Computed values

With PET-OMat-S (machine-learned potential), we obtain for Lu2CoAl8 (P4/mmm) (at 3 GPa) a mean atomic volume of 16.9 Å³ per atom.
With SevenNet-0+D3(BJ) (machine-learned potential), we obtain for Hf5S6Se4 (Cm) (-2% isotropic strain within the (001) plane) a mean atomic volume of 21.8 Å³ per atom.
In the lab, SnPbO3 (Fd-3m) shows a volume of 15.39 Å³/atom (diffraction). With SevenNet-l3i5 (machine-learned potential), we obtain for cubic perovskite SnPbO3 a mean atomic volume of 14.0 Å³ per atom.
As measured, CdSO4 (Pmn21) at ambient pressure has a volume of 12.12 Å³/atom (diffraction). Calculations on CdSO4 (F-43m) (at 1.5 GPa) with SevenNet-l3i5 (machine-learned potential) yield a mean atomic volume of 23.9 Å³ per atom.